Q: What does DFT-PBEsol give for Ca2FeMoO6 (space group P21/c) (+1.5% biaxial strain in the (010) plane) (remark: doubtful)?
A: The unit-cell parameter a is 5.372 Å, the cell length b is 5.295 Å, the cell length c is 9.315 Å, the theoretical density is 5.015 g/cc, the avg. NN distance r$_{NN}$ is 2.012 Å and the minimum first-shell distance around O is 1.916 Å.
Experimentally, Ca2FeMoO6 (P21/c) has b = 5.522 Å (295 K, powder diffraction, on the paper's own axes).

Task: estimate the DFT-PBE result for Ga$_3$ScN$_4$ (space group P-6m2).
Answer: unit-cell parameter a 3.477 Å, cell length c 9.128 Å, theoretical density 5.389 g/cc, avg. NN distance r$_{NN}$ 2.008 Å, minimum first-shell distance around N 2.007 Å and maximum distance from N to its first-shell neighbors 2.332 Å

Q: What does PBE+D3(BJ) give for HfSSe (space group P-3m1)?
A: The unit-cell parameter a is 3.661 Å, the cell length c is 11.82 Å, the theoretical density is 7.009 g/cc, the avg. NN distance r$_{NN}$ is 2.605 Å, the minimum first-shell distance around S is 2.553 Å and the maximum distance from S to its first-shell neighbors is 2.553 Å.
Experiment gives it a = 3.694 Å (CdI2 type).

Q: What does DFT-PBEsol give for Al$_2$GaIn$_4$P$_7$ (space group R3m) (-2% uniaxial strain along [0001])?
A: The unit-cell parameter a is 4.047 Å, the cell length c is 67.81 Å, the theoretical density is 4.142 g/cc, the avg. NN distance r$_{NN}$ is 2.413 Å, the minimum first-shell distance around Al is 2.334 Å and the maximum distance from Al to its first-shell neighbors is 2.427 Å.

Q: What does DFT-PBE give for Mo$_2$WTaGe$_4$Si$_4$ (space group Imm2) (at 5 GPa)?
A: The unit-cell parameter a is 4.622 Å, the cell length b is 9.245 Å, the cell length c is 8.087 Å, the theoretical density is 9.222 g/cc, the avg. NN distance r$_{NN}$ is 2.647 Å and the minimum first-shell distance around Ge is 2.650 Å.

Task: estimate the DFT-PBEsol result for Pb$_3$SiGe$_4$ (space group P3m1) (+1.5% uniaxial strain along [1-100]).
Answer: unit-cell parameter a 4.361 Å, cell length c 14.17 Å, theoretical density 6.755 g/cc, avg. NN distance r$_{NN}$ 2.573 Å, minimum first-shell distance around Ge 2.446 Å and maximum distance from Ge to its first-shell neighbors 2.700 Å

Q: What does DFT-PBEsol give for ZnCdS$_2$ (space group P3m1) (-1% biaxial strain in the (0001) plane)?
A: The unit-cell parameter a is 3.898 Å, the cell length c is 6.580 Å, the theoretical density is 4.639 g/cc, the avg. NN distance r$_{NN}$ is 2.366 Å, the minimum first-shell distance around Zn is 2.310 Å and the maximum distance from Zn to its first-shell neighbors is 2.364 Å.

Task: estimate the DFT-r2SCAN result for Pd$_2$TaHfSi$_4$ (space group Pm) (+1% biaxial strain in the (100) plane).
Answer: unit-cell parameter a 4.830 Å, cell length b 3.637 Å, cell length c 7.315 Å, theoretical density 8.849 g/cc, avg. NN distance r$_{NN}$ 2.510 Å and minimum first-shell distance around Pd 2.478 Å

Q: What does PBE+D3(BJ) give for H$_2$Sb$_2$HfO$_6$ (space group P-3m1) (at 3 GPa)?
A: The unit-cell parameter a is 5.933 Å, the cell length c is 4.784 Å, the theoretical density is 5.921 g/cc, the avg. NN distance r$_{NN}$ is 1.825 Å, the minimum first-shell distance around Hf is 2.046 Å and the maximum distance from Hf to its first-shell neighbors is 2.046 Å.

Task: estimate the rev-vdW-DF2 result for TiAlGeN (space group P-6m2) (-1% biaxial strain in the (0001) plane).
Answer: unit-cell parameter a 3.038 Å, cell length c 16.23 Å, theoretical density 4.135 g/cc, avg. NN distance r$_{NN}$ 2.370 Å, minimum first-shell distance around Al 2.793 Å and maximum distance from Al to its first-shell neighbors 3.038 Å

Q: What does DFT-PBEsol give for Al$_3$NPAs (space group P3m1)?
A: The unit-cell parameter a is 3.653 Å, the cell length c is 9.110 Å, the theoretical density is 3.167 g/cc and the avg. NN distance r$_{NN}$ is 2.148 Å.

Q: What does DFT-PBEsol give for SnHf$_2$SiO$_8$ (space group P-1) (+1% biaxial strain in the (010) plane)?
A: The unit-cell parameter a is 4.738 Å, the cell length b is 5.484 Å, the cell length c is 5.597 Å, the theoretical density is 7.794 g/cc, the avg. NN distance r$_{NN}$ is 1.915 Å and the minimum first-shell distance around O is 1.815 Å.

Task: estimate the DFT-PBEsol result for Zr2Ta3C5 (space group C2/m) (+2.25% biaxial strain in the (001) plane).
Answer: unit-cell parameter a 10.85 Å, cell length b 3.273 Å, cell length c 7.804 Å, theoretical density 10.88 g/cc, avg. NN distance r$_{NN}$ 2.238 Å and minimum first-shell distance around C 2.217 Å

Q: What does DFT-PBEsol give for lithium hydrosulfide (space group Pmc2$_1$)?
A: The unit-cell parameter a is 6.106 Å, the cell length b is 3.863 Å, the cell length c is 7.722 Å, the theoretical density is 1.459 g/cc, the avg. NN distance r$_{NN}$ is 1.726 Å and the minimum first-shell distance around H is 1.358 Å.
In experiments on LiHS (Pmc21), a = 6.149, b = 3.938, c = 7.834 Å (diffraction, on the paper's own axes). In experiments on LiHS (P42/mmc), the density is 1.38 g/cm³.

Task: estimate the DFT-PBEsol result for Al$_5$Ag$_2$Ni (space group Pmm2).
Answer: unit-cell parameter a 2.989 Å, cell length b 3.789 Å, cell length c 10.75 Å, theoretical density 5.583 g/cc and avg. NN distance r$_{NN}$ 2.582 Å

Q: What does DFT-r2SCAN give for 3R-copper indium oxide?
A: The unit-cell parameter a is 3.307 Å, the cell length c is 17.32 Å, the theoretical density is 6.388 g/cc and the avg. NN distance r$_{NN}$ is 1.917 Å.
Measurements on it find a = 3.292, c = 17.388 Å (diffraction).